Simulation summary

Task: estimate the Boltzmann equation in r²SCAN, with Pt's mass set to 57.5 result for orthorhombic O6 Pt3 Zn1 (Cmmm) (temperature: 300, mass of: Pt, mass: 57.5).
Answer: wave-like tunneling fraction of the lattice thermal conductivity at 300 K from the Boltzmann transport equation in r2SCAN with the mass of one element altered 1.82 %, four-phonon contribution to the total scattering rate of heat-carrying phonons at 300 K with one element's mass modified (BTE, r2SCAN) 12.2 %, mean free path Λ50 at which the normalized cumulative κ_lat reaches 0.5 (r²SCAN BTE, one element's mass modified, T = 300 K) 35.8 nm, lattice thermal conductivity along the a axis at 300 K from the Boltzmann transport equation in r2SCAN with the atomic mass of one element changed 16.36 W m-1 K-1, phonon thermal conductivity along the b axis at T = 300 K from r²SCAN Boltzmann transport calculations with the mass of one atomic species modified 13.91 W m-1 K-1 and κph ∥ c (300 K, phonon BTE, DFT-r2SCAN, modified mass for one element) 25.33 W m-1 K-1

Q: What does r2SCAN meta-GGA give for hexagonal Ni1 Sb2 Zr6 (P-62m)?
A: The shear modulus is 67 GPa and the Young modulus is 170 GPa.

Task: estimate the r2SCAN meta-GGA result for HfTi2N4 (Pnma).
Answer: ΔEf -1.69 eV per atom

Task: estimate the r2SCAN meta-GGA result for monoclinic Cr1 Mn1 Si2 (P2_1).
Answer: average volume per atom 11.9 Å³/atom

Task: estimate the r2SCAN meta-GGA result for orthorhombic Ce2 Fe1 O5 (Pnma).
Answer: B0 144 GPa

Task: estimate the r²SCAN+D4 result for tetragonal Bi2 Br1 Cl1 O2 (P4/nmm).
Answer: B0 46 GPa

Task: estimate the r2SCAN meta-GGA result for AcH2 (Fm-3m).
Answer: magnetic moment 0.00 Bohr magnetons per atom

Q: What does r2SCAN meta-GGA give for the (111) facet of monoclinic Ir1 O6 Sr2 Y1 (P2_1/c) (remark: perhaps lowered by a distortion)?
A: The surface formation energy is 1.33 J/m2.

Task: estimate the HSE06 hybrid DFT result for tetragonal Be1 Te4 Zn3 (I-42m) (temperature: 300).
Answer: phonon thermal conductivity in the direction of highest conductivity at 300 K from HSE06 Boltzmann transport calculations 14.54 W m-1 K-1, κL,avg (300 K, isotopically pure, BTE, HSE06) 14.74 W m-1 K-1, HSE06-BTE ratio of four-phonon to total scattering for heat-conducting modes at T = 300 K 12.6 %, κ-weighted median phonon MFP (HSE06, BTE, 300 K) 292.7 nm, κL along a at 300 K (HSE06, BTE) 14.54 W m-1 K-1 and κ_lat along the b axis at 300 K from the phonon Boltzmann equation in HSE06 14.54 W m-1 K-1

Q: What does r2SCAN meta-GGA give for orthorhombic Ga2 Sr1 Te4 (Cccm)?
A: The ΔEf is -0.89 eV per atom.

Q: What does r²SCAN+rVV10 give for orthorhombic Ag1 In1 Mg2 Te4 (Pmn2_1)?
A: The magnetic moment is 0.00 Bohr magnetons per atom.

Task: estimate the HSE06 hybrid DFT result for tetragonal Ca1 O4 W1 (I4_1/a).
Answer: average volume per atom 13.2 Å³/atom
In the lab, it shows a volume of 13.02 Å³/atom (298 K, diffraction).

Q: What does r2SCAN meta-GGA give for PrScO3 (Pnma)?
A: The theoretical density is 5.92 g/cm³ and the energy relative to competing phases is -59 meV/atom.
As measured, it has a density of 5.965 g/cm³ (perovskite, from unit-cell volume).

Task: estimate the r2SCAN meta-GGA result for the (001) facet of monoclinic As1 Ge1 Mo1 (C2/m).
Answer: surface formation energy 1.36 J/m2

Task: estimate the Boltzmann equation in the hybrid HSE06 result for rhombohedral F6 Ni1 Ti1 (R-3) (remark: without scattering by spins).
Answer: anisotropy factor κ_lat(max)/κ_lat(min) at T = 300 K from the BTE with the HSE06 hybrid functional 1.21, lattice thermal conductivity along the least conductive direction at 300 K (BTE, HSE06) 3.13 W m-1 K-1 and κl,avg (HSE06, T = 300 K) 3.35 W m-1 K-1

Task: estimate the r²SCAN+rVV10 result for tetragonal Fe1 Mn1 Sn4 (I422).
Answer: magnetic moment 0.00 Bohr magnetons per atom

Q: What does r²SCAN+rVV10 give for monoclinic O5 Pa1 Ta1 (C2/c)?
A: The average volume per atom is 14.1 Å³/atom.

Task: estimate the Meep, on r²SCAN result for L10 CoPt.
Answer: extinction ratio of the wire-grid polariser at a wavelength of 248 nm 22.1 dB and optical transmission through the wire-grid polarizer (WGP) at 248 nm 47 %

Task: estimate the r2SCAN meta-GGA result for the (100) surface of Mg2AsN3 (Cmc21).
Answer: valence band maximum below the vacuum level 4.50 eV

Q: What does r²SCAN+DMFT at 600 K with no U on the anions give for Ni2GeO4 (Fd-3m)?
A: The photon energy at which an insulator's DMFT absorption coefficient reaches 5 μm⁻¹ is 3.8 eV, the α_sol (200 nm insulator film, DMFT) is 3 %, the optical absorption coefficient α at λ = 633 nm (DMFT) is 0.0 per μm, the R(633 nm) from DMFT is 12 % and the Eg (paramagnetic, DMFT optics) is 2.4 eV.

Q: What does r2SCAN meta-GGA give for tetragonal In1 Pd2 Y2 (P4/mbm)?
A: The magnetic moment is 0.00 Bohr magnetons per atom.

Task: estimate the r²SCAN+rVV10, for the best-conducting or the mean polarisation result for rhombohedral Ta7 W1 (R-3m) (remark: above a zero of ε1 at 2.06 eV that is too damped to count).
Answer: Epl of the lowest plasmon mode (best-conducting or average polarization) 22.71 eV

Q: What does optB86b-vdW give for triclinic In5 Sb3 Sn1 Te1 (P1)?
A: The theoretical density is 5.47 g/cm³ and the energy relative to competing phases is 32 meV/atom.

Task: estimate the r2SCAN meta-GGA result for CaSiO3 (Imma).
Answer: aa component of the lattice thermal conductivity tensor at 300 K (BTE with r2SCAN force constants) 12.03 W m-1 K-1, κL along b at 300 K (r2SCAN, phonon BTE) 10.42 W m-1 K-1, c-axis lattice thermal conductivity at 300 K from the Boltzmann transport equation with r2SCAN 11.41 W m-1 K-1, thermal-conductivity-weighted median phonon mean free path at 300 K from r2SCAN BTE calculations 4.7 nm, r2SCAN-BTE orientationally averaged lattice thermal conductivity at 300 K in the isotopically pure limit 11.35 W m-1 K-1 and four-phonon (4ph) share of scattering among the phonons responsible for heat transport at 300 K from the Peierls–Boltzmann equation in r2SCAN 11.2 %
Experimentally, CaSiO3 (wollastonite, P-1) has a thermal conductivity of 2.5 W/(m K) and a thermal conductivity of 4.03 W/(m K) (polycrystal, 298 K, average over crystal orientations).